DFT results

PbAuNi₂ [Fm3̄m, No. 225], on the lattice of Ni2AuSn by PW91 → total magnetic moment per atom 0.0 μ_B/atom
TiCrAgS₄ [P2/m, No. 10] by DFT-PBEsol → total magnetic moment per atom 0.4 μ_B/atom
MnAgRbO₃ [Pna2₁, No. 33] by DFT (r2SCAN) → total magnetic moment per atom 0.5 μ_B/atom
Ba2ZrMoO6 [Fm-3m], -3.6% uniaxial strain along [111], other dimensions held by DFT-PBEsol → total magnetic moment per atom 0.0 μ_B/atom
NbMn₂TiO₈ [Cmmm, No. 65], on the lattice of TiV2NbO8 by DFT-PBEsol → total magnetic moment per atom 0.5 μ_B/atom
ReSnS₄ [P3m1, No. 156], at 1.5 GPa by LDA (VWN) → total magnetic moment per atom 0.1 μ_B/atom
Ni₂CoTeO₆ [R3, No. 146] by AM05+U → total magnetic moment per atom 0.3 μ_B/atom
Al₄NiCo₂Mn [Pmmm, No. 47], P4/mmm order by DFT-PBE → total magnetic moment per atom 0.1 μ_B/atom
MnAg₂Li₃F₈ [Cm, No. 8] by PBE+U → total magnetic moment per atom 0.3 μ_B/atom
Fe₂MgO₄ [I4₁/amd, No. 141], +2.4% biaxial strain in the (100) plane by LDA+U → total magnetic moment per atom 0.0 μ_B/atom [measured: unstrained Fe2MgO4 (spinel, Fd-3m): saturation moment per atom 0.157 μB]
Ti₄Ni₃PbO₁₂ [Im3̄, No. 204] by DFT (r2SCAN) → total magnetic moment per atom 0.3 μ_B/atom
AgCoCa₂ [P4/mmm, No. 123], -2% biaxial strain in the (001) plane by revPBE → total magnetic moment per atom 0.2 μ_B/atom
Ga₆In₆FeLu₄ [Im3̄m, No. 229] by DFT-PBE → total magnetic moment per atom 0.1 μ_B/atom
NiAg₂GeO₄ [Pmm2, No. 25] by DFT-PBEsol → total magnetic moment per atom 0.1 μ_B/atom
Pd₆TiGe₃Si₃ [P3m1, No. 156] by DFT (LDA) (remark: not the ground state) → total magnetic moment per atom 0.1 μ_B/atom
L10 NiFe, at 1.5 GPa by DFT (LDA) → total magnetic moment per atom 1.4 μ_B/atom [measured: Fe0.5Ni0.5 (alloy, Fm-3m) at ambient pressure: saturation moment per atom 1.65 μB (magnetisation)]
CuNiCo [Imm2, No. 44] by DFT-PBEsol → total magnetic moment per atom 0.8 μ_B/atom
ordered Zr₀.₅Ti₀.₅VO₄ [C222, No. 21] by DFT (r2SCAN) → total magnetic moment per atom 0.2 μ_B/atom
La3FeAl2O9 [P4/mmm] by DFT-PBE → total magnetic moment per atom 0.2 μ_B/atom
SnRuPb₂O₆ [P4/mmm, No. 123] by PW91 → total magnetic moment per atom 0.1 μ_B/atom
FeSc₂O₃S [P6̄m2, No. 187], spins alternating (10-10) planes by DFT-PBE → total magnetic moment per atom 0.0 μ_B/atom
Ni₉Fe₂Mn [P4/mmm, No. 123] by DFT (r2SCAN) → total magnetic moment per atom 1.4 μ_B/atom
TiBr₃, two-dimensional (2D) nanosheet, +0.75% biaxial strain in its plane by hybrid DFT (HSE06) → total magnetic moment per atom 0.2 μ_B/atom
PdPtFe₂ [P4/mmm, No. 123], spins alternating (110) planes by DFT-PBE → total magnetic moment per atom 0.0 μ_B/atom